Computed values

compound & space group & system & theory & remark & result & experiment \\
\hline
Na₂KP₃O₉ & P1̄ & Cl replacing O, 2i position, fractional coordinates 0.39, 0.11, 0.23 & r2SCAN with HSE06 band edges & - & zero-phonon line energy E_ZPL for capture of a hole by the defect with charge -1 4.39 eV; lattice relaxation energy for hole capture by the -1 charge state 1.92 eV; mean phonon energy ħω for hole capture at q = -1 55 meV; lower bound on the Huang–Rhys factor S for hole capture in charge state -1 34.7; classical energy barrier for hole capture by multiphonon emission at charge -1 0.80 eV; luminescence band maximum for radiative capture of a hole by the defect with charge -1 2.47 eV & - \\
HfIr3 & Pm-3m & (110) surface, ending in half a plane of Ir over HfIr & DFT (r2SCAN) & - & displacement of surface iridium atoms away from the middle of the slab -0.18 Å & - \\
ordered Hf₀.₅Zr₀.₅O₂ & Pc & O vacancy defect, ordered alloy & hybrid DFT (HSE06) & shallow levels aren't counted & highest stable charge state q_max 2 e; minimum stable defect charge q -2 e & - \\
Cu3VSe4 & P-43m & F on Se's site & hybrid DFT (HSE06) & - & (1+/0) charge transition level above the VBM 0.07 eV; donor ionization energy (1+/0) 1.66 eV; acceptor ionization energy (0/1−) 1.02 eV; (0/1−) charge transition level below the CBM 0.72 eV & - \\
Ga₃ZnON₃ & P1 & O antisite on the N site, 1a (0.15, 0.33, 0.44) & r2SCAN with HSE06 band edges & - & donor ionization energy (1+/0) 0.03 eV & - \\
InCuSiS₄ & I4̄ & Ni replacing Cu, at the allowed chemical potentials that minimize its formation energy & r2SCAN with HSE06 band edges & - & formation energy in the +1 charge state with the Fermi level at the valence band maximum -0.58 eV; formation energy in the 0 charge state with the Fermi level at the valence band maximum 0.49 eV; formation energy in the -1 charge state with the Fermi level at the valence band maximum 2.81 eV & - \\
fergusonite TaLuO₄ & C2/c & H in an interstitial position & hybrid DFT (HSE06) & - & (1+/1−) charge transition level above the VBM 4.14 eV; (1+/1−) charge transition level below the CBM 1.58 eV & - \\
IrGaS(011) & Pmn2₁ & top layer half a layer of Ga, then S and Ir, from the bulk band edges & DFT (r2SCAN) & - & ionization potential (IP) 5.62 eV & - \\
ordered Mg₀.₇₅Zn₀.₂₅O(241) & Cmmm & top layer Mg₃ZnO₄, then Mg₃ZnO₄ & DFT (r2SCAN) & - & displacement of surface oxygen atoms away from the middle of the slab -0.05 Å; displacement of surface magnesium atoms away from the middle of the slab -0.14 Å; displacement of surface zinc atoms away from the middle of the slab -0.12 Å & - \\
NaLaNiWO6 & P21/m & (010) surface, ending in half a plane of O over NaLaNiWO2, from the bulk band edges & r2SCAN+U & - & conduction band minimum below the vacuum level 3.10 eV & - \\
TiMg₂O₄(110) & P4₁22 & top layer half a layer of Mg, then MgTiO₃, from the bulk band edges & hybrid DFT (HSE06) & - & conduction band minimum below the vacuum level 2.07 eV & - \\
PdBaTeO₆ & P312 & Ba vacancy defect & r2SCAN with HSE06 band edges & - & (1−/2−) charge transition level above the VBM 0.94 eV; (1−/2−) charge transition level below the CBM 2.38 eV & - \\
MnZnSiO₄(001) & Cmcm & top layer half a layer of Mn, then O & r2SCAN+U & - & surface energy σ 1.05 J/m2 & - \\
GeSeS & P2₁/c & Ge vacancy defect, at the allowed chemical potentials that minimize its formation energy & r2SCAN+rVV10 with HSE06 band edges & further charges may be stable & defect formation energy E^f for a mid-gap Fermi level 2.09 eV & - \\
Cr₂Hf₂C₃ & C2/m & - & DFT (r2SCAN) & - & computed energy gap 0.00 eV & - \\
Y₃LaO₆ & C2 & Zr replacing La, 2a (0, 0, 0) & r2SCAN with HSE06 band edges & further charges may be stable & (1+/1−) charge transition level above the VBM 4.95 eV; (1+/1−) charge transition level below the CBM 0.24 eV & - \\
SiO₂(010) & Ibam & top layer O, then Si, from the bulk band edges & hybrid DFT (HSE06) & - & ionization potential (IP) 10.36 eV & SiO2 (amorphous): ionisation energy 9.4 eV \\
Si₂Te & Cmcm & - & r2SCAN+rVV10 & - & shortest interlayer contact 4.03 Å & - \\
Cu₂Ca₃O₅(001) & Immm & top layer O, then Ca, from the bulk band edges & DFT (r2SCAN) & - & conduction band minimum below the vacuum level 2.59 eV & - \\
AuSrBaAs(111) & F4̄3m & top layer half a layer of Au, then Sr, from the bulk band edges & r2SCAN+rVV10 & - & conduction band minimum below the vacuum level 2.65 eV & - \\
LaSiP3 & P21/c & C on P's site, site 4e at 0.16 0.06 0.46, in the growth that favours it most & r2SCAN with HSE06 band edges & further charges may be stable & formation energy in the 0 charge state with the Fermi level at the valence band maximum 2.00 eV; formation energy in the -1 charge state with the Fermi level at the valence band maximum 2.65 eV & - \\
half-Heusler RuHfSb(111) & - & top layer Hf, then Ru & DFT (r2SCAN) & - & E_vac − E_F 3.21 eV & - \\
AuNi₄Tb(110) & F4̄3m & top layer half a layer of Ni, then TbNi₂Au & DFT (r2SCAN) & - & E_vac − E_F 3.79 eV & - \\
wolframite-type TaScO₄ & - & neutral O vacancy defect, Wyckoff site 4g, x = 0.28, y = 0.39, z = 0.06, oxygen-rich environment & DFT (r2SCAN) & - & E_f (unrelaxed) 6.66 eV; change in net magnetic moment 0.0 μB & - \\
zinc-blende GaAs & F-43m & Te on As's site next to a vacancy of Ga & hybrid DFT (HSE06) & - & net spin magnetic moment m_s at defect charge 0 2 μB; net spin magnetic moment m_s at defect charge -1 1 μB; net spin magnetic moment m_s at defect charge -2 0 μB & - \\
NiCuF₄(010) & P2₁/c & top layer 2 F, then CuNi & r2SCAN+U & - & on-site magnetic moment μ of the outermost Cu atoms 0.76 μB; on-site magnetic moment μ of the outermost Ni atoms 1.73 μB & - \\
ZnSe & - & Ruᵢ diffusion, q = 0, unpaired electrons: 2 & hybrid DFT (HSE06) & - & migration barrier for 3D diffusion 0.86 eV & - \\
NiC2O4 & P21/c & (011) surface, ending in O over O and C, from the bulk band edges & r2SCAN+U & - & conduction band minimum below the vacuum level 4.43 eV & - \\
GaP & - & Zrᵢ diffusion, q = 0, unpaired electrons: 2 & DFT (r2SCAN) & - & activation energy for 3D migration 1.48 eV & - \\
spinel Mg₂GeO₄ & - & - & DFT (r2SCAN) & - & average volume per atom 10.0 Å³ per atom & volume 10.01 Å³/atom (diffraction) \\
rocksalt NbC & - & dilute Al impurity & DFT (r2SCAN) & it replaces Nb; with a chemical potential of -1.29 eV for the replaced atom & solution energy E_sol (elemental solute reference) 0.45 eV & - \\
Cd4SeS3 & Pmn21 & S on Se's site, in the growth that favours it most & r2SCAN+rVV10 with HSE06 band edges & - & defect formation energy E^f for a mid-gap Fermi level -0.03 eV & - \\